When MgCd4Se5 (space group I-4m2) (on the lattice of MgCd4S5) is calculated with N12-SX, the calculated smallest valence-to-conduction band gap at the same k-point is 2.257 eV.

When monoclinic BaCuBSe3 (space group No. 12) (at p = 4 GPa) is calculated with DD-r²SCANH, the calculated smallest valence-to-conduction band gap at the same k-point is 1.708 eV.

We ran DFT-HSE06 on orthorhombic Sc2Ga3N5 (space group No. 44) (at the lattice parameters of Sc2Al3N5) and found that its calculated smallest valence-to-conduction band gap at the same k-point is 3.712 eV.

When InGa7Se6S2 (space group P3m1) is calculated with DD-r²SCANH, the calculated smallest valence-to-conduction band gap at the same k-point is 2.136 eV.

We ran GW (G0W0@HSE06) on Rb5NaSOTe (space group P4mm) and found that its calculated smallest valence-to-conduction band gap at the same k-point is 2.615 eV.

When cubic Rb2SiH6 (space group No. 225) is calculated with DFT-HSE06, the calculated smallest valence-to-conduction band gap at the same k-point is 3.555 eV.

When ScIn2AlN4 (space group P2/m) is calculated with DFT-PBEsol, the calculated smallest valence-to-conduction band gap at the same k-point is 1.434 eV.

We ran DD-RSH-CAM on monoclinic Na2AcLaSe4 (space group No. 10) and found that its calculated smallest valence-to-conduction band gap at the same k-point is 3.472 eV.

We ran DFT-r2SCAN on monoclinic BeCuInSe3 (space group No. 8) and found that its calculated smallest valence-to-conduction band gap at the same k-point is 0.679 eV.

When m-zirconium dioxide is calculated with SCAN+rVV10, the calculated smallest valence-to-conduction band gap at the same k-point is 4.159 eV. In experiments on it, the smallest direct gap is 5.3 eV (monoclinic, electron energy loss spectroscopy).

When cubic tin monoxide (SnO) (space group No. 198) is calculated with DFT-HSE06, the calculated smallest valence-to-conduction band gap at the same k-point is 2.918 eV. When SnO (P4/nmm) is measured, the smallest direct gap is 2.5 eV.

We ran HISS on orthorhombic SrSn4Se2S3 (space group No. 71) (at the lattice parameters of SrPb4Se2S3) and found that its calculated smallest valence-to-conduction band gap at the same k-point is 0.874 eV.